Calculated properties

KNaTiF₆ in P312, #149, +3% biaxial strain in the (10-10) plane / LDA / atomic volume: 15.6 Å^3/atom
AlIn₃O₄Cl₄ in Fmm2, #42 / r2SCAN+D4 (remark: doubtful: it includes the strain energy of another functional's geometry) / formation energy: -1.93 eV per atom
CoPdSi in F-43m / PET-OMat-S (machine-learned potential) / longitudinal wave velocity of the polycrystalline aggregate: 5.621 km s⁻¹ / transverse wave speed cT in a polycrystalline solid: 2.717 km s⁻¹ / Debye temperature derived from elastic moduli: 378.1 K
SnZn₄S₅ in Imm2, #44, on the lattice of SnZn4Se5 / r2SCAN / frequency of the lowest Γ-point optical mode (negative values denote imaginary frequencies): -114.0 cm-1
ZnTl₂Cl₂ in I4/mmm, #139 / PBEsol (remark: doubtful) / directionally averaged hole effective mass (harmonic mean): 1.879 m0
scheelite-type YVO4 in I41/a / HSE06 (remark: without LO-TO splitting) / highest-frequency Γ mode without LO–TO splitting: 876 cm-1 [measured: highest zone-centre phonon = 829.4 cm⁻¹ (Raman scattering)]
VTiSiC₃ in P3m1, #156, +1.2% shear strain between [11-20] and [1-100] / PET-OMAD-S (machine-learned potential) / frequency of the lowest Γ-point optical mode (negative values denote imaginary frequencies): 115.3 cm-1
Sr₂Ag₂MgO₂Se₂ in I4/mmm, #139 / PBEsol (remark: without LO-TO splitting) / highest-frequency Γ mode without LO–TO splitting: 511 cm-1
ordered Mg₀.₄Cd₀.₆Se in R3̄m, #166 / PBEsol / atomic volume: 21.5 Å^3/atom
Ca₂OTe in P4/nmm, #129 / r2SCAN / electron effective mass m*: 0.36 m0
Al₄GeHfO₁₀ in Amm2, #38, at 10 GPa / PBEsol / frequency of the lowest Γ-point optical mode (negative values denote imaginary frequencies): 123.1 cm-1
WSi in P2₁3, #198, on the lattice of CrSi / r2SCAN / density of states within about 0.2 eV of the Fermi energy: 0.449 states/eV per atom